Bi6GeZr10 (P-31m) / DFT-r2SCAN / theoretical band-gap energy 0.00 eV
C12H12CoN10O2 (P21/c) / DFT-HSE06 / theoretical band-gap energy 3.85 eV
Y3ScAl8 (R3m) / DFT-r2SCAN / theoretical band-gap energy 0.00 eV
Au2PdSb4 (C2/m) / DFT-r2SCAN / theoretical band-gap energy 0.00 eV
KCa3(CO3)4 (R32) / DFT-HSE06 / theoretical band-gap energy 0.00 eV
SrZrTeO6 (P-31c) / GW (G0W0@r2SCAN) / theoretical band-gap energy 5.72 eV
NiO3Pt (R-3) / r2SCAN+U / theoretical band-gap energy 2.30 eV
C13H10N2O4 (P2_1) / DFT-HSE06 / theoretical band-gap energy 3.18 eV
ErZn5 (P6_3/mmc) / DFT-r2SCAN (remark: 4f levels left out) / theoretical band-gap energy 0.00 eV
BaNb2O6 (P4/m) / DFT-HSE06 / theoretical band-gap energy 3.22 eV; vs measured: BaNb2O6 (C2221): band gap = 3.77 eV (powder, diffuse reflectance)
Cl2PdTe (P-1) / DFT-HSE06 / theoretical band-gap energy 1.74 eV
ThCr2Si2-type KNi2Se2 (I4/mmm) / DFT-HSE06 / theoretical band-gap energy 0.00 eV; vs measured: band gap = 0 eV (a metal, no gap)
Ge2InO8Ta (I-4m2) / DFT-r2SCAN / theoretical band-gap energy 4.19 eV
Ca6Sn2NF (Fm-3m) / DFT-HSE06 / theoretical band-gap energy 0.61 eV
BCoMo (Pnma) / DFT-r2SCAN / theoretical band-gap energy 0.00 eV
AlC2KO6 (R-3) / DFT-HSE06 / theoretical band-gap energy 6.78 eV
Cs4Sm3TmSe8 (R-3m) / DFT-HSE06 (remark: 4f levels left out) / theoretical band-gap energy 2.54 eV
AsO2Tl (Cc) / r2SCAN+rVV10 / theoretical band-gap energy 2.59 eV
Cu2SSe3SiZn (Cm) / DFT-HSE06 / theoretical band-gap energy 1.78 eV
Br4Cs2I2Pu (I4/mmm) / DFT-HSE06 / theoretical band-gap energy 1.78 eV
C6H8Mn3O10P2 (P2_1/c) / r2SCAN+rVV10 / theoretical band-gap energy 2.72 eV
Cs3Pm2SmTe6 (C2/m) / DFT-HSE06 (remark: 4f levels left out) / theoretical band-gap energy 1.87 eV
ScMn2Pt3 (C2/m) / DFT-r2SCAN / theoretical band-gap energy 0.00 eV
Au3Hf2Pd (P4mm) / DFT-r2SCAN / theoretical band-gap energy 0.00 eV
F7K3Li2 (P2/m) / DFT-HSE06 / theoretical band-gap energy 0.00 eV
AcF8HgK2 (P-1) / DFT-r2SCAN / theoretical band-gap energy 0.91 eV
C16H6Cu2N16 (P2_1/c) / DFT-HSE06 / theoretical band-gap energy 3.04 eV
Au4Ca2Ga3Sb (P-4m2) / DFT-r2SCAN / theoretical band-gap energy 0.00 eV
C14H28MnN2O12S2 (P-1) / DFT-HSE06 / theoretical band-gap energy 5.00 eV
C12H20CoN6O8S2 (C2/m) / DFT-HSE06 / theoretical band-gap energy 2.64 eV
H3RuSc (Cmc2_1) / DFT-r2SCAN / theoretical band-gap energy 0.71 eV
Ca2Ru3O8 (C2/m) / DFT-HSE06 / theoretical band-gap energy 1.77 eV